We ran PET-OMAD-S (machine-learned potential) on Nb2AsP in Imm2 and found that its volume is 16.4 Å³ per atom.
When ZnGe2O5 in Cmcm is calculated with r2SCAN meta-GGA, the volume is 10.7 Å³ per atom.
We ran SevenNet-l3i5 (machine-learned potential) on chalcopyrite cadmium tin arsenide in I-42d and found that its volume is 29.5 Å³ per atom.
When Sc6AlInN8 in P2 is calculated with PET-OMAD-S (machine-learned potential), the volume is 11.0 Å³ per atom.
We ran PBE+D3(BJ) on NbWS2Se2 in Cm and found that its volume is 19.0 Å³ per atom.
When NiPtCd2Al8 in P2/m is calculated with WC, the volume is 18.4 Å³ per atom.
We ran DFT (PBEsol) on strontium titanate in P4mm and found that its volume is 11.8 Å³ per atom. When SrTiO3 (Pm-3m) is measured, the volume is 11.85 Å³/atom (diffraction).
When AuCuSn2 in P-6m2 is calculated with PET-OMat-S (machine-learned potential), the volume is 21.6 Å³ per atom.